{"formula": "V2Mo3O12", "sg": "C2/c, monoclinic", "case": "element: V", "xc": "PBEsol+U+V", "mean U by linear response [eV]": 6.89, "mean V to the ligands by linear response [eV]": 1.78, "d share of the valence-band top by PBEsol+U+V [%]": 39}
{"formula": "KSe4S5", "sg": "P-1, triclinic", "xc": "r2SCAN+rVV10", "volume [Å³/atom]": 29.0}
{"formula": "AcRhGe3 (110) surface", "sg": "Pm-3n, cubic", "xc": "r2SCAN meta-GGA", "surface energy [J/m2]": 0.75}
{"formula": "Si7C7H", "sg": "P-3m1, trigonal", "xc": "the single-layer tool (HSE06, on r2SCAN+rVV10's structure)", "band gap of a free layer in HSE06 [eV]": 2.70}
{"formula": "VO2(B)", "sg": "C2/m", "xc": "r2SCAN+U", "bulk modulus [GPa]": 178, "observed": "VO2 (C2/m): bulk modulus = 129.1 GPa (nanostructure, X-ray diffraction in a diamond anvil cell)"}
{"formula": "InGa2Te3", "sg": "C2/m, monoclinic", "xc": "HSE06 hybrid DFT", "calculated band gap [eV]": 1.73}
{"formula": "Nd3NS3", "sg": "Pnma, orthorhombic", "xc": "an optimally tuned hybrid (PBE-based)", "remark": "4f levels left out", "calculated excess of the least direct gap over the band gap, by the optimally tuned hybrid [eV]": 0.00, "tuned share of exact exchange at short range [%]": 13.2, "spread of the Wannier function that it's tuned on [Å²]": 2.77}
{"formula": "(SF6)(F2)", "sg": "C2/m, monoclinic", "xc": "r2SCAN+rVV10", "density [g/cm³]": 2.66, "energy above competing phases [meV/atom]": 9, "cohesive energy [eV/atom]": 2.67}
{"formula": "Ag2VO4", "sg": "R-3m, rhombohedral", "xc": "r2SCAN meta-GGA", "volume [Å³/atom]": 12.8}
{"formula": "Pt8Sb", "sg": "P-3m1, trigonal", "xc": "r2SCAN meta-GGA", "net magnetic moment [μB/atom]": 0.00}
{"formula": "Na4Cu6ZnP16", "sg": "I-43m, cubic", "xc": "GGA-PBEsol", "bulk modulus [GPa]": 85}
{"formula": "ScAl3C3", "sg": "P6_3/mmc, hexagonal", "xc": "HSE06 hybrid DFT", "calculated band gap [eV]": 0.74}